DFT (LDA) predicts that orthorhombic Ir2Ni (001) in Pnma, #62 (11.8 Å thick layer) has an electronic density of states near the Fermi level (within about 0.2 eV) of 1.643 states/eV per atom.
DFT-PBEsol predicts that tetragonal Ti4IrCo (101) in P4/mmm, #123 (11.5 Å thick layer) (remark: doubtful: the cell isn't fully relaxed) has an electronic density of states near the Fermi level (within about 0.2 eV) of 0.904 states/eV per atom and a maximum local spin moment of 0.000 μB.
DFT-PBEsol gives a (001)-oriented film of Pd2Te (thickness t ≈ 12 Å) an electronic density of states near the Fermi level (within about 0.2 eV) of 0.560 states/eV per atom.
HSE06+D3(BJ) predicts that a 2D sheet of monoclinic NbSn3S8 in C2/m, #12 (1 layer thick) has an electronic density of states near the Fermi level (within about 0.2 eV) of 0.131 states/eV per atom.
hybrid DFT (HSE06) predicts that rhombohedral HfZr2NbN4 (11-20) in R-3m, #166 (4.8 Å thick layer) has an electronic density of states near the Fermi level (within about 0.2 eV) of 0.528 states/eV per atom.
WC gives the (10-10) face of hexagonal nickel germanide (NiGe) in P6/mmm, #191 (5.7 Å thick layer) (remark: doubtful: the k-mesh, or the interpolation on it, may be too coarse) an electronic density of states near the Fermi level (within about 0.2 eV) of 0.638 states/eV per atom.
DFT (r2SCAN) gives orthorhombic TiMoGe4 in F222, #22 an electronic density of states near the Fermi level (within about 0.2 eV) of 0.418 states/eV per atom.
hybrid DFT (HSE06) predicts that the (101) surface of SrNi4Sn2 in I4/mcm (5.5 Å film) has an electronic density of states near the Fermi level (within about 0.2 eV) of 0.414 states/eV per atom.
r2SCAN+D3(BJ)-ATM+SOC predicts that tetragonal HfNbTi3C5 (110) in I4mm, #107 (8.8 Å thick layer) has an electronic density of states near the Fermi level (within about 0.2 eV) of 0.212 states/eV per atom.
hybrid DFT (HSE06) predicts that tetragonal Nb4VMn5 in P4/mmm, #123 has an electronic density of states near the Fermi level (within about 0.2 eV) of 0.215 states/eV per atom.
DFT (r2SCAN) predicts that the (010) surface of YZr5N6 in C2/m (4.9 Å film) has an electronic density of states near the Fermi level (within about 0.2 eV) of 0.584 states/eV per atom.
DFT-PBEsol gives orthorhombic Y2IrNi in Amm2, #38 an electronic density of states near the Fermi level (within about 0.2 eV) of 0.669 states/eV per atom, a mean magnitude of the group velocity on the Fermi surface of 3.771 10⁵ m/s, a G_VRH of 34.01 GPa, a polycrystalline Young's modulus (Hill) of 91.67 GPa, a Hill-averaged Poisson ratio of 0.348 and a longitudinal sound velocity v_l (polycrystalline) of 4.067 km s⁻¹.
hybrid DFT (HSE06) predicts that orthorhombic LaIrGe2 (001) in Cmcm, #63 (4.4 Å thick layer) has an electronic density of states near the Fermi level (within about 0.2 eV) of 0.543 states/eV per atom.
HISS predicts that orthorhombic WRh3 (100) in Pmmn, #59 (8.6 Å thick layer) has an electronic density of states near the Fermi level (within about 0.2 eV) of 0.688 states/eV per atom.
HSE12s gives the (100) surface of Ga7Al3 in C2/m (14.8 Å film) an electronic density of states near the Fermi level (within about 0.2 eV) of 0.352 states/eV per atom.
DFT (r2SCAN) predicts that the (0001) surface of Pt3In in P63/mmc (6.9 Å film) (remark: doubtful) has an electronic density of states near the Fermi level (within about 0.2 eV) of 1.003 states/eV per atom.
BEEF-vdW predicts that tetragonal Ag4Zn5Al in P4/mmm, #123 has an electronic density of states near the Fermi level (within about 0.2 eV) of 0.274 states/eV per atom.
DFT (r2SCAN) predicts that rhombohedral Ru3Rh3Co (11-20) in R3m, #160 (6.6 Å thick layer) has an electronic density of states near the Fermi level (within about 0.2 eV) of 1.075 states/eV per atom, an electron spin polarization in an energy window around E_F of -9.15 % and a maximum local spin moment of 2.229 μB.
DFT (r2SCAN) gives the (10-10) face of trigonal tantalum hemicarbide (Ta2C) in P-31m, #162 (7.8 Å thick layer) an electronic density of states near the Fermi level (within about 0.2 eV) of 0.524 states/eV per atom.
hybrid DFT (HSE06) predicts that monoclinic Cu7Al3 (100) in C2/m, #12 (12.8 Å thick layer) has an electronic density of states near the Fermi level (within about 0.2 eV) of 0.273 states/eV per atom.
DFT-PBEsol predicts that tetragonal V2MoO6 (001) in P4_2/mnm, #136 (16.5 Å thick layer) has an electronic density of states near the Fermi level (within about 0.2 eV) of 0.596 states/eV per atom, a maximum local spin moment of 0.674 μB and an electron spin polarization in an energy window around E_F of 40.04 %.
DFT (r2SCAN) gives tetragonal praseodymium cuprate (Pr2CuO4) in I4/mmm, #139 an electronic density of states near the Fermi level (within about 0.2 eV) of 0.496 states/eV per atom, an electron spin polarization in an energy window around E_F of 83.18 % and a maximum local spin moment of 1.752 μB. Measurements on it find an ordered moment of 0.4 μB (for Cu, at a low temperature, by neutron scattering).
DFT-PBEsol predicts that a (10-10)-oriented film of RuZn2Si (thickness t ≈ 10 Å (ordered-cell indices)) (remark: doubtful) has an electronic density of states near the Fermi level (within about 0.2 eV) of 0.435 states/eV per atom.
DFT-PBEsol predicts that rhombohedral Rh4Cu (10-11) in R-3m, #166 (9.2 Å thick layer) (remark: doubtful) has an electronic density of states near the Fermi level (within about 0.2 eV) of 1.437 states/eV per atom.
hybrid DFT (HSE06) predicts that a (0001)-oriented film of NbNi3 (thickness t ≈ 13 Å) has an electronic density of states near the Fermi level (within about 0.2 eV) of 0.301 states/eV per atom.
DFT-PBEsol predicts that orthorhombic Sc3NiZn2 in Cmmm, #65 has an electronic density of states near the Fermi level (within about 0.2 eV) of 0.717 states/eV per atom, a G_VRH of 43.77 GPa, a polycrystalline Young's modulus (Hill) of 113.5 GPa, a Hill-averaged Poisson ratio of 0.297, a longitudinal sound velocity v_l (polycrystalline) of 5.356 km s⁻¹ and a S-wave velocity of the polycrystalline material of 2.880 km s⁻¹.
DFT (r2SCAN) predicts that the (010) surface of V4Rh in C2/m (4.1 Å film) has an electronic density of states near the Fermi level (within about 0.2 eV) of 1.082 states/eV per atom.
DFT-PBEsol predicts that Sc3RhCo2 in P4/mmm (remark: doubtful) has an electronic density of states near the Fermi level (within about 0.2 eV) of 0.413 states/eV per atom.
hybrid DFT (HSE06) predicts that tetragonal LaIr2Ge2 in P4/nmm, #129 has an electronic density of states near the Fermi level (within about 0.2 eV) of 0.458 states/eV per atom.
DFT-PBEsol gives the (001) face of cubic lutetium dodecaboride (LuB12) in Fm-3m, #225 (7.4 Å thick layer) an electronic density of states near the Fermi level (within about 0.2 eV) of 0.255 states/eV per atom.
DFT (r2SCAN) predicts that hexagonal Ti3Ni3GeSi2 (10-10) in P-62m, #189 (15.8 Å thick layer) has an electronic density of states near the Fermi level (within about 0.2 eV) of 0.636 states/eV per atom.
DFT-PBEsol gives tetragonal Nb5W4 in I4/mmm, #139 an electronic density of states near the Fermi level (within about 0.2 eV) of 0.745 states/eV per atom, a G_VRH of 77.76 GPa, a polycrystalline Young's modulus (Hill) of 210.2 GPa, an elastic stiffness constant C11 of 372.3 GPa, an elastic stiffness constant C12 of 168.2 GPa and an elastic stiffness constant C13 of 164.9 GPa.